Formula & Space group & Case & Functional & Volume [Å³ per atom] & measured \\
\hline
w-BN & - & uniaxial [0001] strain of +1% & DFT-r2SCAN & 5.9 & unstrained BN (F-43m): volume = 5.91 Å³/atom (diffraction) \\
ordered Zn0.5Cd0.5In2O4 & F-43m, cubic & - & MACE-MPA-0 (machine-learned potential) & 13.9 & - \\
SnPbSeTe & P4/mmm & +3% uniaxial strain along [001] & DFT (LDA) & 29.9 & - \\
Co2O6SbV & Cmcm, orthorhombic & - & PBE+U & 13.8 & - \\
Co6Ge6Ta & P6/mmm, hexagonal & uniaxial [1-100] strain of +2% & DFT-PBE & 13.2 & - \\
perovskite CoO3Sr & - & - & DFT-PBEsol & 10.8 & volume = 11.23 Å³/atom (diffraction) \\
B2NP & Amm2, orthorhombic & pressure: 1 GPa & r²SCAN+D3(BJ) & 12.1 & - \\
HgNiO7P2 & C2/c, monoclinic & - & PBE+U & 14.0 & - \\
LuO6TeV & P-31c, trigonal & - & PBE+U & 12.6 & - \\
FPW & P-6m2, hexagonal & pressure: 3 GPa & PBE+D3(BJ) & 14.1 & - \\
ordered ZnS0.5Te0.5 & P-4m2, tetragonal & -1.5% biaxial strain parallel to (110) & Stillinger-Weber (force field) & 23.9 & - \\
GeSi2 & P-3m1 & -1% biaxial strain in the (0001) plane & DFT-PBEsol & 20.5 & - \\
SSeW & P-6m2, hexagonal & P-6m2 chemical order, 30% hetero-pairs & PBE+D3(BJ) & 18.6 & - \\
CoGaNa2O4 & P-3m1, trigonal & - & MACE-MPA-0 (machine-learned potential) & 10.5 & - \\
Co2NiPt3 & Cmmm, orthorhombic & - & PET-OMat-S (machine-learned potential) & 13.4 & - \\
AlLaO6PbTi & P42/mmc, tetragonal & -1% biaxial strain parallel to (001) & DFT-PBEsol & 11.3 & - \\